{"formula": "Ge₃RuSiW", "sg": "Cm, #8", "xc": "DFT (PBEsol)", "longitudinal wave speed cL in a polycrystal [km/s]": 5.631, "polycrystalline transverse sound velocity [km/s]": 3.205, "Debye temperature derived from elastic moduli [K]": 436.4}
{"formula": "Hf₂NiAl intermetallic", "sg": "Pmm2, #25", "xc": "HISS", "lowest optical-branch frequency at the BZ center (negative for an imaginary mode) [1/cm]": 53.02}
{"formula": "InGaAl₂N₄ (indium gallium aluminum nitride)", "sg": "R3m, #160", "case": "biaxial ε∥ = -2.4%, (0001) plane", "xc": "HSE06 hybrid DFT", "calculated E_gap [eV]": 2.06}
{"formula": "D022 Pd₃V", "sg": "I4/mmm, #139", "case": "biaxial ε∥ = -2%, (001) plane", "xc": "MACE-MPA-0 (machine-learned potential)", "average volume per atom [Å3/atom]": 14.6, "experiment": "unstrained Pd3V (I4/mmm): volume 14.34 Å³/atom (diffraction)"}
{"formula": "AsInO₃", "sg": "R3m, #160", "xc": "SCAN", "formation enthalpy [eV per atom]": -1.56}
{"formula": "AsGa₅N₂Sb₂", "sg": "Cm, #8", "xc": "DFT-LDA", "calculated E_gap [eV]": 0.00}
{"formula": "IrAg₃ intermetallic", "sg": "Pm-3m, #221", "xc": "MS2", "formation enthalpy [eV per atom]": 0.44}
{"formula": "L21 GaMnNi₂", "xc": "PET-OMat-S (machine-learned potential)", "lowest optical-branch frequency at the BZ center (negative for an imaginary mode) [1/cm]": 159.4}
{"formula": "Ir", "sg": "I4/mmm, #139", "xc": "r2SCAN meta-GGA", "remark": "doubtful", "ρ [g/cm^3]": 21.63, "mean nearest-neighbour (NN) spacing [Å]": 2.653, "experiment": "Ir (native iridium, Fm-3m): density 22.65 g/cm³"}
{"formula": "SrCaF₄ (strontium calcium fluoride)", "sg": "P4/mmm, #123", "xc": "optB88-vdW", "remark": "doubtful: it includes the strain energy of another functional's geometry", "energy of mixing ΔE_mix (reference states: CaF₂ and SrF₂, both in space group Fm-3m) [meV/atom]": 17.35}
{"formula": "Mo₂B₃ (molybdenum boride)", "sg": "Imm2, #44", "xc": "DFT (PBEsol)", "longitudinal wave speed cL in a polycrystal [km/s]": 8.810, "polycrystalline transverse sound velocity [km/s]": 5.287, "Debye temperature derived from elastic moduli [K]": 820.7}
{"formula": "MgZn2SSe2", "sg": "Cm", "xc": "r2SCAN+D3(BJ)-ATM", "calculated E_gap [eV]": 2.49}